{"compound": "AgSb2F12", "space_group": "P-1", "method": "r2SCAN+rVV10", "remark": "the magnetic order is undecided", "site magnetic moment (max.) [Bohr magnetons]": 0.62, "μ_0M [T]": 0.06, "energy of the lowest non-ferromagnetic order relative to the ferromagnetic state [meV per magnetic atom]": -3}
{"compound": "Mn12Fe17", "space_group": "Fmm2", "method": "r2SCAN", "site magnetic moment (max.) [Bohr magnetons]": 3.42, "μ_0M [T]": 0.00, "absolute spin polarisation at the Fermi level [%]": 0.00, "energy of the lowest non-ferromagnetic order relative to the ferromagnetic state [meV per magnetic atom]": -103}
{"compound": "MnFeAl", "space_group": "P6_3/mmc", "method": "r2SCAN", "site magnetic moment (max.) [Bohr magnetons]": 3.48, "μ_0M [T]": 1.73, "absolute spin polarisation at the Fermi level [%]": 41, "energy of the lowest non-ferromagnetic order relative to the ferromagnetic state [meV per magnetic atom]": 27}
{"compound": "LaCu7O12", "space_group": "Im-3", "method": "r2SCAN+U", "site magnetic moment (max.) [Bohr magnetons]": 0.84, "μ_0M [T]": 0.00, "energy of the lowest non-ferromagnetic order relative to the ferromagnetic state [meV per magnetic atom]": -217}
{"compound": "CaMnSe2", "space_group": "P3m1", "method": "r2SCAN+rVV10", "site magnetic moment (max.) [Bohr magnetons]": 4.21, "μ_0M [T]": 0.00, "energy of the lowest non-ferromagnetic order relative to the ferromagnetic state [meV per magnetic atom]": -55}
{"compound": "Co9Ge4B2", "space_group": "I-42m", "method": "r2SCAN", "site magnetic moment (max.) [Bohr magnetons]": 0.94, "μ_0M [T]": 0.50, "absolute spin polarisation at the Fermi level [%]": 14, "energy of the lowest non-ferromagnetic order relative to the ferromagnetic state [meV per magnetic atom]": 20}
{"compound": "Ni3Zn", "space_group": "I4/mmm", "method": "r2SCAN", "site magnetic moment (max.) [Bohr magnetons]": 0.72, "μ_0M [T]": 0.41, "absolute spin polarisation at the Fermi level [%]": 62, "energy of the lowest non-ferromagnetic order relative to the ferromagnetic state [meV per magnetic atom]": 34}
{"compound": "Hf6CoGa2", "space_group": "P-62m", "method": "r2SCAN", "remark": "the magnetic order is undecided", "site magnetic moment (max.) [Bohr magnetons]": 0.08, "μ_0M [T]": 0.02, "absolute spin polarisation at the Fermi level [%]": 13}
{"compound": "Fe5Ge", "space_group": "P-3m1", "method": "r2SCAN", "site magnetic moment (max.) [Bohr magnetons]": 2.79, "μ_0M [T]": 2.09, "absolute spin polarisation at the Fermi level [%]": 47, "energy of the lowest non-ferromagnetic order relative to the ferromagnetic state [meV per magnetic atom]": 66}
{"compound": "OsBr2F2", "space_group": "Cmmm", "method": "r2SCAN+rVV10", "site magnetic moment (max.) [Bohr magnetons]": 0.91, "μ_0M [T]": 0.00, "energy of the lowest non-ferromagnetic order relative to the ferromagnetic state [meV per magnetic atom]": -44}
{"compound": "MnFe2Co3", "space_group": "P4/mmm", "method": "r2SCAN", "site magnetic moment (max.) [Bohr magnetons]": 3.34, "μ_0M [T]": 2.36, "absolute spin polarisation at the Fermi level [%]": 78, "energy of the lowest non-ferromagnetic order relative to the ferromagnetic state [meV per magnetic atom]": 183}
{"compound": "LaMn2GeN", "space_group": "Cmcm", "method": "r2SCAN", "site magnetic moment (max.) [Bohr magnetons]": 3.10, "μ_0M [T]": 0.00, "energy of the lowest non-ferromagnetic order relative to the ferromagnetic state [meV per magnetic atom]": -243}
{"compound": "Ag3MnCl6", "space_group": "P21/c", "method": "HSE06", "remark": "the magnetic order is undecided", "site magnetic moment (max.) [Bohr magnetons]": 3.75, "μ_0M [T]": 0.19, "energy of the lowest non-ferromagnetic order relative to the ferromagnetic state [meV per magnetic atom]": 0.0}
{"compound": "Cu3Mo2O9", "space_group": "P2_1/m", "experiment": "ordered moment 0.5 μB (monoclinic P2_1/m, for Cu, 1.6 K, neutron powder diffraction)", "method": "r2SCAN", "site magnetic moment (max.) [Bohr magnetons]": 0.69, "μ_0M [T]": 0.00, "energy of the lowest non-ferromagnetic order relative to the ferromagnetic state [meV per magnetic atom]": -19}
{"compound": "copper(II) arsenate", "space_group": "P-1", "method": "r2SCAN+U", "site magnetic moment (max.) [Bohr magnetons]": 0.74, "μ_0M [T]": 0.00, "energy of the lowest non-ferromagnetic order relative to the ferromagnetic state [meV per magnetic atom]": -13}
{"compound": "Mn3N", "space_group": "P6_322", "method": "r2SCAN+rVV10", "site magnetic moment (max.) [Bohr magnetons]": 3.05, "μ_0M [T]": 0.00, "absolute spin polarisation at the Fermi level [%]": 0.00, "energy of the lowest non-ferromagnetic order relative to the ferromagnetic state [meV per magnetic atom]": -96}